Simulation summary

| crystal | space group | case | method | remark | result | expt. |
|---|---|---|---|---|---|---|
| Fe3CoNi12 | P4/mmm | Cu substituting for Ni (site 1 of 5), 8.33% Cu | PBEsol+SOC | - | density of states within about 0.4 eV of the Fermi level 1.071 states/eV per atom; net spin moment of the cell 17.07 μB; largest spin moment on one atom 2.836 μB; largest orbital moment on one atom, in size 0.114 μB | - |
| Hf6ZrN7 | C2/m | point defect O_{N} (site 3 of 4), 1 out of 21 | OFR2 | - | density of states within about 0.4 eV of the Fermi level 0.311 states/eV per atom | - |
| NbW7 | P4/mmm | point defect Cr_{Nb}, 1 out of 4 | optB88-vdW | - | density of states within about 0.4 eV of the Fermi level 0.463 states/eV per atom | - |
| BaSc2As2 | I4/mmm | (100) slab, 4.4 Å thick film | r2SCAN | - | ionization energy 3.1 eV | - |
| LuScV2O8 | I-4 | - | HSE06 | - | density 5.686 g/cm³; mean distance to the nearest neighbour 1.806 Å; lattice constant a 4.917 Å; lattice constant c 10.87 Å; mean distance from Sc to its 8 nearest neighbours 2.259 Å; mean distance from Lu to its 8 nearest neighbours 2.317 Å | - |
| Li2CaMgBr6 | R3 | - | HSE06 | - | hole mass (harmonic mean over directions) 0.964 m_e | - |
| ScPtAgZn | F-43m | - | PBEsol | - | elastic constant C44 56.66 GPa; Poisson's ratio (Hill average) 0.399 | - |
| Ba2Au4AgGa3 | P-4m2 | point defect Ge_{Ga} (4-fold site), 1 out of 12 | r2SCAN | - | lattice constant a 4.748 Å; lattice constant c 10.33 Å; mean distance from the doped site to its 4 nearest neighbours 2.739 Å; change in volume per atom -0.137 % | - |
| BiNbO4 | P-1 | point defect Cu_{Bi} (7-fold site), 1 out of 4 | r2SCAN | - | calculated gap between filled and empty levels 1.111 eV | - |
| Co4Ga | I4/m | - | WC | - | calculated band gap 0.0 eV | - |
| Ga6P5Sb | Cm | - | PBE0 | - | calculated band gap 1.9 eV | - |
| PdCu4Zn5 | - | slab model of the (110) surface, about 8 Å thick, with aluminum in place of the outermost zinc | HSE06 | - | calculated band gap 0.0 eV | - |
| AgAlS2 | P3m1 | point defect Sn_{S} (4-fold site), 1 out of 18 | PBEsol | doubtful | calculated widest gap near the Fermi level 0.424 eV | undoped AgAlS2 (I-42d): band gap 3.13 eV (single crystal, room-temperature gap) |
| Gd2O3 | - | slab model of the (11-20) surface, slab thickness of about 7 Å | HSE06 | - | calculated band gap 3.7 eV | - |
| CoPTe | Pmn2_1 | point defect Te_{P}[0], relative to the pure elements, supercell of 24 atoms | HSE06 | doubtful: it includes the strain energy of another functional's geometry | formation energy 1.3 eV | - |
| paraelectric SbSI | - | point defect Hg_{Sb}, 1 out of 8 | r²SCAN+D3(BJ) | - | substitution energy 1.8 eV | - |